DFT results

| formula | space group | system | method | remark | magnetic moment per atom [μ_B/atom] | expt. |
|---|---|---|---|---|---|---|
| CoI2 | P-3m1 | at 0.5 GPa | LDA | - | 0.32 | - |
| HfMn2O6Ti | R3 | +1% (0001) biaxial strain, out-of-plane dimension fixed | PBEsol | - | 0.00 | - |
| RbMgNiF6 | Imma | - | PBE+U | - | 0.00 | - |
| FeGa2P3O12 | C2 | - | r2SCAN | - | 0.28 | - |
| CoHf2Pt3Si4 | P-4m2 | - | PBE | - | 0.06 | - |
| Co10NiPd5 | Pm | +2% strain along the [001] axis, no transverse cell relaxation | PBEsol | - | 1.28 | - |
| KO6TiZr2 | P4/mmm | - | PBEsol | - | 0.10 | - |
| FeO4Rh | - | 2D form | PBEsol | - | 0.36 | - |
| CdGdHgPt | F-43m | - | PBE | - | 1.79 | - |
| TaCoNiSi2 | I-4m2 | on the lattice of HfCoNiSi2 | PBE | - | 0.15 | - |
| Co2NiPt3 | P-3m1 | - | LDA (VWN) | - | 0.89 | - |
| F18Mn2Ni5Sr2 | P-1 | - | r2SCAN | - | 0.15 | - |
| Ni3Pt | Pm-3m | in the Ni3Fe lattice | PBE | - | 0.55 | unstrained Ni3Pt (Cu3Au type, Pm-3m): saturation moment per atom 0.415 μB (0 K, ordered state) |
| Ge3V | Pm-3n | uniaxial [111] strain of +1.5% | PBE | - | 0.39 | - |
| HfNbO8TiZr | I-4 | +3.6% (001) biaxial strain | PBE | - | 0.04 | - |
| F18Li6MnV2 | P1 | - | PBE+U | - | 0.11 | - |
| CoFe7 | P-6m2 | - | r²SCAN+rVV10 | - | 2.45 | - |
| Ni2Cd6Zn5 | I-43m | - | PBE | - | 0.00 | - |
| CoFe9Pd2 | P4/mmm | +1.5% (001) biaxial strain | r2SCAN | - | 2.32 | - |
| Ba2O6RuZr | P4/mmm | - | r2SCAN | doubtful | 0.22 | - |
| chromium(II) oxide (CrO) | P4_2/mmc | +1.6% (001) biaxial strain, out-of-plane dimension fixed | PBEsol | - | 0.00 | - |
| AlMn2Zn | P4/mmm | +0.75% [110]/[001] shear strain | LDA | - | 1.19 | - |
| tricobalt tetroxide (Co3O4) | Fd-3m | - | HSE06 | doubtful: the run may have ended in a false, metastable or unconverged electronic or spin state | 0.43 | - |
| Ti2Tc3Mn | Cmcm | - | PBE | - | 0.00 | - |
| Fe2O5Sr3 | Immm | -0.5% (001) biaxial strain | LDA | doubtful | 0.50 | - |
| MoMnCoAl | P-43m | - | PBE | - | 0.23 | - |
| N2VZr | P4/mmm | - | HSE06 | - | 0.51 | - |
| CoIn2Ni | P4/mmm | +2% (100) biaxial strain, out-of-plane dimension fixed | WC | - | 0.14 | - |
| AlCu2Ni | Fm-3m | in the Cu2NiSn lattice | PBEsol | - | 0.00 | - |
| Ba2Ge4Ni5 | C2/m | - | PBE | - | 0.00 | - |
| NiAs-type chromium monotelluride | - | uniaxial [11-20] strain of +2% | SCAN | - | 2.00 | unstrained CrTe (NiAs-type hexagonal, P63/mmc): saturation moment per atom 1.15 μB (2 K, vibrating sample magnetometry) |
| CoRhRu2 | Pmm2 | +3% (001) biaxial strain, out-of-plane dimension fixed | r2SCAN | - | 0.00 | - |